LDA predicts that Pb3SiO (#221) has a volume of 23 Å³/atom.

PBEsol predicts that Nb2SeS (#8) has a volume of 16 Å³/atom.

r2SCAN predicts that TaTiCo6 (Pmm2) (+2% biaxial strain in the (001) plane) (remark: doubtful) has a volume of 12 Å³/atom.

r2SCAN+rVV10 predicts that AgPd3Fe (#63) has a volume of 15 Å³/atom.

HSE06 gives Al2Cd2SiGeO8F2 (#5) (-2.4% uniaxial deformation along [010]) a volume of 11 Å³/atom.

r2SCAN predicts that Cd2OSe (#129) has a volume of 19 Å³/atom.

PBEsol gives orthorhombic VInO4 (under an applied pressure of 10 GPa) a volume of 12 Å³/atom. As measured, VInO4 (Cmcm) at ambient pressure has a volume of 13.53 Å³/atom (diffraction).

r2SCAN predicts that V6ZrHfGe4 (#38) has a volume of 15 Å³/atom.

PBEsol predicts that ZnCuPdSr (#160) has a volume of 21 Å³/atom.

SevenNet-l3i5 (machine-learned potential) predicts that Fe6MnGe6 (#191) (-1% uniaxial deformation along [11-20]) has a volume of 13 Å³/atom.

r2SCAN predicts that Ti2CN (C2/m) (-1.5% uniaxial strain along [100]) has a volume of 10 Å³/atom.

rigid-ion Morse (force field) predicts that orthorhombic ZrCaO3 has a volume of 13 Å³/atom. Experimentally, it has a volume of 12.87 Å³/atom (diffraction).

r2SCAN gives CaTiCl5 (C2/c) a volume of 27 Å³/atom.

r2SCAN gives Al8P5Sb3 (#38) a volume of 24 Å³/atom.

PBEsol predicts that Zn2PN3 (#64) has a volume of 10 Å³/atom.

BEEF-vdW predicts that PtLaCd2 (#63) has a volume of 24 Å³/atom.

HSE06 predicts that PbPdTi (#216) has a volume of 20 Å³/atom.

PET-MAD-S 1.6 (machine-learned potential) gives Ru5Nb3Ti2 (#123) a volume of 15 Å³/atom.

LC-ωPBE predicts that YIrF6 (#148) has a volume of 17 Å³/atom.

PBEsol predicts that Sr10N4SeS3 (#1) has a volume of 25 Å³/atom.

PBEsol predicts that Mg6ZnAl (Amm2) has a volume of 20 Å³/atom.

r2SCAN-L gives rock-salt InP (#225) (-1.5% isotropic strain within the (001) plane) a volume of 20 Å³/atom. As measured, unstrained InP (F-43m) has a volume of 25.41 Å³/atom (diffraction).

r2SCAN gives SnPbTe2 (#123) (-1.5% isotropic strain within the (001) plane) a volume of 33 Å³/atom.

r2SCAN predicts that RhPtAgAl (F-43m) (at 5 GPa) has a volume of 15 Å³/atom.